{"compound": "hexagonal NiSe", "space_group": "P63/mmc", "method": "SevenNet-0 (machine-learned potential)", "V/N [Å^3/atom]": 15.4, "lab value": "volume 15.51 Å³/atom (diffraction)"}
{"compound": "GeSSe", "system": "two-dimensional structure", "method": "DFT-PBEsol", "remark": "doubtful: the gap is so narrow that the bands may be crossed or inverted", "computed band gap Eg [eV]": 0.04}
{"compound": "ferberite (FeWO4)", "space_group": "P2/c", "system": "-1.6% uniaxial strain along [001]", "method": "PET-OMat-S (machine-learned potential)", "strain energy [meV/atom]": 1.633, "uniaxial stress (tension positive) [GPa]": -2.767}
{"compound": "TaCo", "space_group": "P-6m2", "method": "r2SCAN+rVV10", "V/N [Å^3/atom]": 14.5}
{"compound": "AlB5N6", "space_group": "P-62m", "system": "-3% uniaxial strain along [1-100]", "method": "GFN1-xTB (tight binding)", "remark": "doubtful", "hole effective mass (harmonic mean over directions) [m_e]": 1.024}
{"compound": "CoPdNi2", "space_group": "C2/m", "system": "+1% uniaxial strain along [100]", "method": "DFT-PBE", "V/N [Å^3/atom]": 12.2}
{"compound": "alpha-cristobalite silica", "space_group": "P4_12_12", "method": "DFT-PBE", "static εr": 4.0, "lab value": "static permittivity 3.81 (cristobalite, ceramic, microwave frequency)"}
{"compound": "tetragonal CaZrO2Se", "space_group": "P4/mmm", "method": "DFT-PBE", "remark": "without LO-TO splitting", "highest phonon wavenumber at q = 0 (without LO–TO splitting) [1/cm]": 415}
{"compound": "rhombohedral NaCu3O2", "space_group": "R-3m", "system": "pressurized to 10 GPa", "method": "vdW-DF", "V/N [Å^3/atom]": 14.0}
{"compound": "cubic MgAg2Al", "space_group": "Fm-3m", "method": "DFT-PBE", "DOS within ~0.2 eV of EF [states/eV per atom]": 0.208, "average band velocity magnitude at EF [10⁵ m/s]": 13.11}
{"compound": "Pb3Fe2Si4O14", "space_group": "P321", "method": "DFT-r2SCAN", "maximum site-projected spin moment [μ_B]": 3.980}
{"compound": "orthorhombic Hf2ZrNbN4", "space_group": "Cmmm", "system": "-4.5% uniaxial strain parallel to [001]", "method": "DFT-PBE", "DOS within ~0.2 eV of EF [states/eV per atom]": 0.344}
{"compound": "trigonal HfZrCrN3", "space_group": "P3m1", "method": "r2SCAN+rVV10", "magnetization M [μB per atom]": 0.38}
{"compound": "tetragonal ordered Hf0.5Ti0.5O2", "space_group": "I-4m2", "system": "-1% uniaxial strain parallel to [001]", "method": "DFT-PBEsol", "remark": "without LO-TO splitting", "highest phonon wavenumber at q = 0 (without LO–TO splitting) [1/cm]": 679}
{"compound": "La2MgIn9", "space_group": "P-3m1", "system": "-1.5% biaxial strain in the (0001) plane", "method": "PET-OMat-S (machine-learned potential)", "V/N [Å^3/atom]": 26.4}
{"compound": "orthorhombic FeCoTe2", "space_group": "Imm2", "method": "PET-OMat-S (machine-learned potential)", "V/N [Å^3/atom]": 18.1}
{"compound": "rutile vanadium dioxide", "system": "+2% uniaxial deformation along [100], cell otherwise fixed", "method": "DFT-PBEsol", "average distance from each atom to its closest neighbor [Å]": 1.911, "minimum distance from V to its nearest neighbors [Å]": 1.911, "distance from V to its farthest first-shell neighbor [Å]": 1.943}
{"compound": "rock-salt SrTe", "space_group": "Fm-3m", "method": "DFT (LDA)", "V/N [Å^3/atom]": 34.7}
{"compound": "CdMgC2S6", "space_group": "R-3", "method": "DFT-PBE", "calculated density [g/cc]": 2.969, "average distance from each atom to its closest neighbor [Å]": 1.904, "lattice parameter a [Å]": 5.973, "lattice parameter c [Å]": 19.18, "average Mg-site bond length (6 nearest neighbors) [Å]": 2.613}
{"compound": "tetragonal Mg2HfZrO6", "space_group": "P4/mmm", "method": "DFT-PBE", "computed band gap Eg [eV]": 0.70}
{"compound": "rhombohedral Al2PBr", "space_group": "R-3m", "system": "pressurized to 0.5 GPa", "method": "DFT-PBE", "DOS within ~0.2 eV of EF [states/eV per atom]": 0.431}
{"compound": "NaAuBr3", "space_group": "C2/m", "method": "DFT-PBE", "average Na-site bond length (9 nearest neighbors) [Å]": 3.558}
{"compound": "trigonal Zr2Nb6C3N5", "space_group": "P3m1", "system": "(0001) plane strained biaxially by -3%", "method": "DFT-PBE", "DOS within ~0.4 eV of EF [states/eV per atom]": 0.488, "mean biaxial stress (tension positive) [GPa]": -16.67}
{"compound": "Pb3MgO4", "space_group": "P4/mmm", "method": "DFT (LDA)", "remark": "without LO-TO splitting", "highest phonon wavenumber at q = 0 (without LO–TO splitting) [1/cm]": 586}
{"compound": "matlockite-type SrFCl", "space_group": "P4/nmm", "system": "(001) plane strained biaxially by +1.2%", "method": "DFT-r2SCAN", "effective mass of electrons [m_e]": 0.54}
{"compound": "trigonal Cd6SeSTe4", "space_group": "P3", "method": "DFT-PBE", "hole effective mass (harmonic mean over directions) [m_e]": 0.140}
{"compound": "monoclinic FePt3Ni2", "space_group": "P2/m", "method": "PET-OMat-S (machine-learned potential)", "bulk modulus B0 [GPa]": 163}
{"compound": "monoclinic Mo2ReS6", "space_group": "Cm", "system": "(001) plane strained biaxially by -1.5%", "method": "PBE+D3(BJ)", "lattice parameter a [Å]": 16.07, "lattice constant b [Å]": 3.085, "lattice parameter c [Å]": 6.304, "calculated density [g/cc]": 6.314, "average distance from each atom to its closest neighbor [Å]": 2.392, "minimum distance from Mo to its nearest neighbors [Å]": 2.395}
{"compound": "orthorhombic Lu3Cr6NiC2", "space_group": "Cmcm", "method": "DFT-PBE", "E_f [eV per atom]": 0.01}
{"compound": "cubic MoCo", "space_group": "Pm-3m", "method": "DFT-PBE", "calculated density [g/cc]": 9.524, "average distance from each atom to its closest neighbor [Å]": 2.598, "lattice parameter a [Å]": 3.000, "closest interatomic contact involving molybdenum [Å]": 2.598}
{"compound": "Al5P3As2", "space_group": "R3m", "system": "+1.5% biaxial strain in the (0001) plane", "method": "PBE+D3(BJ)", "computed minimum direct energy gap [eV]": 2.135}
{"compound": "violarite (FeNi2S4)", "system": "(110) plane strained biaxially by -1%", "method": "PET-MAD-S 1.6 (machine-learned potential)", "V/N [Å^3/atom]": 14.3, "lab value": "unstrained FeNi2S4 (Fd-3m): volume 15.14 Å³/atom (diffraction)"}